First-principles data

When the (010) surface of NaAlSe2 (space group C2/c) (8.8 Å film) is calculated with HSE06 hybrid DFT, the theoretical smallest direct gap is 3.802 eV. We ran SG4 on Cs2 Se4 Sn2 Sr1(010) (space group C2/m, no. 12) (8.5 Å film) (remark: doubtful: the cells may differ in a second way, such as a distortion that only some of them made, so their differences needn't come from the stated change) and found that its theoretical smallest direct gap is 1.305 eV. We ran WC on a (010) film of NaGaO2 (about 7 Å thick, with Ag for the outermost Na) and found that its theoretical smallest direct gap is 1.538 eV. We ran HSE06 hybrid DFT on As2 Cd1 (space group P2_1/c, no. 14) and found that its theoretical smallest direct gap is 0.655 eV. When Ge2 Si1 (space group I4_1/amd, no. 141) is calculated with DFT-LDA, the theoretical smallest direct gap is 0.460 eV. When O3 Pt1 Sr1 (space group R-3, no. 148) is calculated with HSEsol+SOC, the theoretical smallest direct gap is 3.032 eV and the hole mass (harmonic mean over directions) is 3.072 m_e. When Br2 Cl4 Cs2 Te1(100) (space group I4/mmm, no. 139) (15.1 Å film) is calculated with HISS, the theoretical smallest direct gap is 3.593 eV. We ran HSE06 hybrid DFT on Ge1 Se3 Sr1 (space group C2/m, no. 12) and found that its theoretical smallest direct gap is 2.249 eV and its hole mass (harmonic mean over directions) is 0.751 m_e. We ran TPSS on the (11-20) surface of CdHgO2 (space group R-3m) (5.2 Å film) and found that its theoretical smallest direct gap is 1.147 eV. When Al1 As3 In4 P2(010) (space group Cm, no. 8) (4.2 Å film) is calculated with HISS, the theoretical smallest direct gap is 2.600 eV. We ran HSE12s on Mg1 O4 Zn3 (space group Cmcm, no. 63) and found that its theoretical smallest direct gap is 3.622 eV. In the lab, Mg1 O4 Zn3 (alloy, P63mc) shows a band gap of 3.83 eV (film, optical absorption). We ran HISS+SOC on Sn2InSbTe5 (space group P21) and found that its theoretical smallest direct gap is 1.304 eV. We ran HSE06 hybrid DFT on Ge1 Li2 Ra1 Se4 (space group I-42m, no. 121) and found that its theoretical smallest direct gap is 2.454 eV. When an ultrathin sheet of S7 Se3 W5 (space group Cm, no. 8) (1 layer) is calculated with r²SCAN+D3(BJ), the theoretical smallest direct gap is 1.879 eV. In experiments on WS1.4Se0.6 (alloy, P63/mmc), the optical gap is 1.81 eV (1 layer, micro-photoluminescence peak). We ran HISS+SOC on the (001) surface of CsAgTeS3 (space group P21/c) (4.1 Å film) and found that its theoretical smallest direct gap is 1.551 eV. When Cd1 Pb2 Se2 Te1(10-10) (space group P-3m1, no. 164) (11.1 Å film) is calculated with WC, the theoretical smallest direct gap is 0.767 eV. We ran HSEsol on Ge1 Sn4 Te5(110) (space group I4, no. 79) (13.9 Å film) (remark: doubtful: the k-mesh, or the interpolation on it, may be too coarse) and found that its theoretical smallest direct gap is 1.223 eV. When S3 Sn1 Zr1(010) (space group Pnma, no. 62) (5.5 Å film) is calculated with r²SCAN+D3(BJ), the theoretical smallest direct gap is 1.859 eV. Experiment gives bulk S3 Sn1 Zr1 (Pnma) a band gap of 1.16 eV (powder, optical measurement). We ran HSE06 hybrid DFT on Al1 As3 B1 Ga1 (space group Imm2, no. 44) and found that its theoretical smallest direct gap is 1.403 eV. When an ultrathin sheet of As1 Cl1 Te1 (space group P3m1, no. 156) (1 layer) is calculated with HSE06+D3(BJ), the theoretical smallest direct gap is 2.714 eV and the hole mass (harmonic mean over directions) is 0.815 m_e. We ran r2SCAN meta-GGA on a slab cut parallel to the (100) plane of Br1 H1 S1 Tl2 (about 12 Å thick (on the ordered crystal's own axes), with K for the outermost Tl) and found that its theoretical smallest direct gap is 2.569 eV. We ran DFT (PBEsol) on Cs2 H1 Pb1 Sb1(010) (space group P2_1/m, no. 11) (13.9 Å film) (remark: doubtful: the gap is so narrow that the bands may be crossed or inverted) and found that its theoretical smallest direct gap is 0.082 eV. We ran DFT (PBEsol) on Cd1 Mg1 S1 Se1(100) (space group Pmn2_1, no. 31) (4.2 Å film) and found that its theoretical smallest direct gap is 2.815 eV. We ran HSE06 hybrid DFT on Rb2 Sn1 Te4 Zn2(010) (space group C2/m, no. 12) (8.9 Å film) and found that its theoretical smallest direct gap is 1.730 eV. We ran HSE06 hybrid DFT on a slab cut parallel to the (10-11) plane of O1 Sr1 (about 15 Å thick, with Se for the outermost O) and found that its theoretical smallest direct gap is 1.737 eV. We ran HISS on Cd3 Mg2 S1 Se4(11-20) (space group R3m, no. 160) (4.2 Å film) and found that its theoretical smallest direct gap is 3.644 eV. We ran HISS on Br1 Cl1 H1 Tl1(010) (space group Cm, no. 8) (15.0 Å film) and found that its theoretical smallest direct gap is 4.710 eV. When Al1 Hf2 Ni2 Sb1 (space group I-42d, no. 122) is calculated with HSE06 hybrid DFT, the theoretical smallest direct gap is 0.654 eV and the hole mass (harmonic mean over directions) is 0.620 m_e. We ran HSE06@PBE on Ga1 In1 Se2 (space group P3m1, no. 156) and found that its theoretical smallest direct gap is 1.145 eV. When BaAs3 (space group P21/c) is calculated with HSE06 hybrid DFT, the theoretical smallest direct gap is 1.842 eV. We ran BEEF-vdW on Pb4 Se4 Sn1 Te1 (space group Cm, no. 8) and found that its theoretical smallest direct gap is 0.382 eV. In the lab, Pb4 Se4 Sn1 Te1 (alloy, Fm-3m) shows a band gap of 0.14 eV (300 K, handbook value). When an ultrathin sheet of Mo3 S3 Se1 Te2 (space group Cm, no. 8) (1 layer) is calculated with r²SCAN+rVV10, the theoretical smallest direct gap is 1.607 eV.